First-principles data

compound  space group  functional  volume per atom [Å^3/atom]  experiment
lithium iron titanium oxide (LiFeTiO<sub>4</sub>)  Pnma  r2SCAN+U  10.8  -
rubidium chromium oxide (Rb<sub>3</sub>Cr<sub>7</sub>O<sub>12</sub>)  C2/m  r2SCAN meta-GGA  11.9  -
Y-Zr-Ti-Sn compound Y<sub>3</sub>ZrTiSn<sub>3</sub>  P-6c2  r2SCAN meta-GGA  25.3  -
copper molybdenum telluride (CuMo<sub>3</sub>Te<sub>6</sub>)  P3m1  r2SCAN+rVV10  24.2  -
nickel cobalt oxide (Ni<sub>10</sub>Co<sub>5</sub>O<sub>16</sub>)  R-3m  r2SCAN+U  9.4  -
theta-alumina  -  HSE06 hybrid DFT  9.3  volume 9.37 Å³/atom (diffraction)
Ba9 Sb2 Te6  P-31m  r2SCAN+rVV10  46.5  -
lanthanum yttrium oxide (LaYO<sub>3</sub>)  R-3  r2SCAN meta-GGA  16.1  -
molybdenum rhenium carbide (MoRe<sub>3</sub>C<sub>2</sub>)  P-6m2  r2SCAN meta-GGA  11.7  -
AlSi3AsSe6  R3m  r2SCAN+rVV10  27.1  -
Gd1 Hg24 Mg7 Sb1 Te31  R3m  r2SCAN+rVV10  34.2  -
CuGaPb2  I4/mcm  r2SCAN meta-GGA  22.7  -
Ti-Al compound TiAl<sub>12</sub>  P6<sub>3</sub>/m  r2SCAN meta-GGA  16.0  -
F3 K3 Nb1 O3 Tl1  I4mm  r2SCAN+rVV10  17.2  -
lithium iron vanadium oxide (LiFeVO<sub>4</sub>)  Cmcm  r2SCAN+U  11.0  -
ordered AlAs<sub>0.25</sub>P<sub>0.75</sub>  P2/m  r2SCAN meta-GGA  21.2  -